AgCuAl3 (space group Cm, monoclinic) (+1.6% uniaxial strain along [100]) was studied in EAM (force field) (remark: doubtful: it relaxed to a cell whose proportions differ from the given one's by over 8%), where its energy relative to the unstrained cell equals 1.410 meV/atom and its uniaxial stress, positive in tension equals 1.720 GPa.
TaVO5 (space group P4/nmm, tetragonal) was studied in DFT-PBEsol, where its volume equals 13.1 Å³ per atom. Experimentally, TaVO5 (Pnma) has a volume of 16.19 Å³/atom (diffraction).
Within DFT-PBEsol, cadmium indium selenide (space group P-42m, tetragonal) (-3.6% uniaxial strain along [100], other dimensions held) (remark: doubtful) is found to have a mean electronic relative permittivity of 8.318 and a long-wavelength refractive index (mean over directions) of 2.884.
NaLi2F3 (space group P-3m1) was studied in SevenNet-l3i5 (machine-learned potential), where its volume equals 9.9 Å³ per atom.
Within DFT-PBEsol, ordered CdS0.8Se0.2 (space group R3m, rhombohedral) (at 2 GPa) is found to have a calculated smallest direct gap of 0.590 eV.
Within EAM (force field), TiTa2W3 (space group P2/m, monoclinic) (+1.2% biaxial strain in the (100) plane) is found to have an energy relative to the unstrained cell of 6.116 meV/atom and a mean in-plane stress, positive in tension of 4.814 GPa.
Within PET-OMat-S (machine-learned potential), HfSnS4 (space group Cmmm, orthorhombic) (+1% biaxial strain in the (001) plane) is found to have an energy relative to the unstrained cell of 1.479 meV/atom and a mean in-plane stress, positive in tension of 1.000 GPa.
Within DFT-PBEsol, MoAg (space group Cmmm, orthorhombic) (-2.4% uniaxial strain along [100]) is found to have a lowest optical phonon at the zone centre (negative if imaginary) of 69.23 cm⁻¹.
Within PET-MAD-S 1.6 (machine-learned potential), ordered CdS0.5Se0.25Te0.25 (space group P3m1, trigonal) is found to have a volume of 28.5 Å³ per atom.
Within DFT-PBE, Al2CS (space group R-3m, rhombohedral) (-0.5% uniaxial strain along [1-100]) is found to have a mean transverse strain of 0.071 %.
Within DFT-r2SCAN, PbZnSeTe (space group P3m1, trigonal) is found to have a calculated smallest direct gap of 1.423 eV.
Ba3Ge2 (space group P4_32_12, tetragonal) was studied in PET-OMAD-S (machine-learned potential), where its lowest optical phonon at the zone centre (negative if imaginary) equals 30.36 cm⁻¹.
indium(III) nitride (space group Fm-3m, cubic) (on the lattice of PrN) was studied in DFT-r2SCAN (remark: doubtful), where its density of states within about 0.2 eV of the Fermi level equals 0.133 states/eV per atom.
InB2N2P (space group P3m1, trigonal) was studied in MACE-MPA-0 (machine-learned potential) (remark: doubtful: it relaxed to a cell whose proportions differ from the given one's by over 8%), where its lowest optical phonon at the zone centre (negative if imaginary) equals 112.4 cm⁻¹.
L12 Pt3Sn (space group Pm-3m, cubic) was studied in DFT-r2SCAN, where its volume equals 16.3 Å³ per atom. Experimentally, it has a volume of 16.00 Å³/atom (diffraction).
HfNbSn2S8 (space group Cm, monoclinic) (+1% biaxial strain in the (100) plane) was studied in PBE+D3(BJ), where its lattice constant a equals 23.47 Å, its lattice constant b equals 3.608 Å, its lattice constant c equals 6.474 Å, its density equals 4.813 g/cm³, its mean distance to the nearest neighbour equals 2.515 Å and its shortest distance from Hf to its first shell of neighbours equals 2.535 Å.
An isolated sheet of ordered W0.5Mo0.5S2 (+1.5% biaxial strain in its plane) was studied in DFT-PBE, where its mean distance to the nearest neighbour equals 2.424 Å, its height between the outermost atoms equals 3.104 Å, its shortest distance from Mo to its first shell of neighbours equals 2.427 Å and its longest distance from Mo to its first shell of neighbours equals 2.434 Å.
BaFeO3 (space group Pm-3m, cubic) (spins ferromagnetic) was studied in BLYP, where its density of states within about 0.4 eV of the Fermi level equals 0.274 states/eV per atom, its spin polarisation near the Fermi level equals -15.49 % and its largest spin moment on one atom equals 2.938 μB.
Within DFT-PBE, cesium strontium iodide (space group Pm-3m, cubic) is found to have a mean electron mass of 0.34 electron masses.
zinc-blende Si0.5Sn0.5 was studied in WC, where its calculated smallest direct gap equals 0.570 eV.
Within DFT-r2SCAN, BC2N (space group P222_1, orthorhombic) (-1.6% biaxial strain in the (010) plane) (remark: doubtful: it includes the strain energy of another functional's geometry) is found to have an energy relative to the unstrained cell of 11.93 meV/atom.
Within DFT-PBE, SnSiO4 (space group I41md) is found to have a mean electron mass of 0.26 electron masses.
ZrHf2S4Se2 (space group P3m1, trigonal) was studied in PBE0, where its calculated smallest direct gap equals 2.720 eV.
Within PBE+U, GdNi2Al3 (space group P6/mmm) is found to have a volume of 16.1 Å³ per atom.